Simulation summary

compound & symmetry & system & method & remark & result & expt. \\
\hline
tetragonal barium titanate & - & at 2.5 GPa & GGA-PBE & - & a 3.989 Å; lattice constant c 4.135 Å; crystallographic density D$_{x}$ 5.885 g/cm³; average nearest-neighbor distance ⟨d$_{NN}$⟩ 2.095 Å; shortest Ba nearest-neighbour distance 2.807 Å; maximum distance from Ba to its first-shell neighbors 2.940 Å & BaTiO3 (tetragonal perovskite, P4mm) at ambient pressure: a = 3.994 Å (300 K, powder XRD); BaTiO3 (tetragonal, P4mm) at ambient pressure: density = 6.08 g/cm³ (293 K) \\
InBi & P4/nmm & - & GGA-PBE & - & lowest zone-center optical phonon frequency (negative if imaginary) 41.68 cm⁻¹ & - \\
TiZrHf$_{2}$O$_{8}$ & C222 & (001) plane strained biaxially by +2.4% & GGA-PBEsol & doubtful & effective mass of electrons 0.94 mₑ & - \\
Al$_{2}$GaScO$_{6}$ & R3 & 38% unlike-species pairs, R3 ordering & SevenNet-l3i5 (machine-learned potential) & - & energy difference ΔE with respect to the R3 arrangement having 100% dissimilar-atom pairs -1.653 meV/atom & - \\
carbon dioxide (CO$_{2}$) & P4$_{2}$/mnm & at 4.5 GPa & GGA-PBE & - & calculated bandgap energy 0.7 eV & - \\
cubic indium arsenide & F$\bar{4}$3m & (110) plane strained biaxially by +1% & GGA-PBE & - & V/N 30 Å³/atom & unstrained InAs (F-43m): volume = 27.79 Å³/atom (diffraction) \\
Pb$_{6}$SeS$_{2}$Te$_{3}$ & P31m & - & GGA-PBEsol & doubtful & effective mass of electrons 0.61 mₑ & - \\
beta-magnesium silicide & - & - & PET-OMAD-S (machine-learned potential) & without LO-TO splitting & ω$_{max}$(Γ) 279 cm⁻¹ & highest zone-centre phonon = 266.9 cm⁻¹ (300 K, infrared-active TO mode) \\
ZrHfS$_{4}$ & P2$_{1}$/m & - & GGA-PBEsol & - & bulk modulus B 83 GPa & - \\
Bi$_{2}$Y & Cmce & - & GGA-PBEsol & - & N(E) within ~0.4 eV of E$_{F}$ 0.427 states/eV per atom & - \\
CaBe2Ge2-type Pt$_{2}$SrAs$_{2}$ & - & ε_[100] = +1.5%, uniaxial & GGA-PBEsol & doubtful: the k-mesh, or the interpolation on it, may be too coarse & N(E) within ~0.2 eV of E$_{F}$ 0.605 states/eV per atom & - \\
Eu$_{2}$Na$_{4}$SiAs$_{4}$ & Cc & - & PBE+U & - & a 9.590 Å; b lattice parameter 16.56 Å; lattice constant c 7.418 Å; β (conventional cell) 91.40 deg & - \\
niobium (Nb) & Fm$\bar{3}$m & - & revPBE & doubtful: it includes the strain energy of another functional's geometry & energy relative to bcc 315.1 meV/atom & - \\
InCu3O2 & P2 & +1.2% biaxial strain in the (001) plane & LDA & - & V/N 15 Å³/atom & - \\
Ruddlesden–Popper Ti$_{2}$Sr$_{3}$O$_{7}$ & I4/mmm & ε_[110] = -0.8%, uniaxial & PET-OMat-S (machine-learned potential) & - & E$_{strain}$ 0.584 meV/atom; uniaxial tensile stress (negative in compression) -1.757 GPa & - \\
Mn2Fe4CdPb & R-3m & - & MACE-MPA-0 (machine-learned potential) & - & elastic modulus C$_{44}$ 27.03 GPa; Poisson's ratio (Voigt–Reuss–Hill average) 0.389; isotropic aggregate V$_{P}$ 3.932 km/s; polycrystalline transverse sound velocity 1.678 km/s; Debye temperature from elastic constants 231.8 K & - \\
Zr4SSeTe6 & - & sheet & PBE+D3(BJ) & - & WF 4.9 eV & - \\
GeSi4C5 & Cm & - & GFN1-xTB (tight binding) & - & effective mass of electrons 0.41 mₑ & - \\
Sc$_{5}$In$_{3}$N$_{8}$ & P3m1 & - & PET-OMAD-S+D3(BJ) (machine-learned potential) & - & lowest zone-center optical phonon frequency (negative if imaginary) 73.73 cm⁻¹ & - \\
GaAlN2 & P3m1 & +2.25% biaxial strain in the (0001) plane, other dimensions held & PET-OMat-S (machine-learned potential) & - & E$_{strain}$ 15.54 meV/atom; average in-plane normal stress (+ tensile, − compressive) 9.430 GPa & - \\
MgCd2S2Se & P3m1 & -2.4% biaxial strain in the (11-20) plane & r²SCAN & - & calculated direct gap E$_{g}$,dir 1.593 eV & - \\
ε-SnCu$_{3}$ & Pmmn & ε_[001] = -3%, uniaxial & GGA-PBEsol & - & V/N 14 Å³/atom & unstrained SnCu3 (Pmmn): volume = 14.05 Å³/atom (diffraction) \\
ZnSn$_{2}$CdO$_{4}$ & Imm2 & - & r²SCAN+D3(BJ) & - & hole effective mass (harmonic mean over directions) 0.623 mₑ & - \\
SrMgO2 & Pnma & - & GGA-PBE & - & Debye temperature from elastic constants 443.5 K & - \\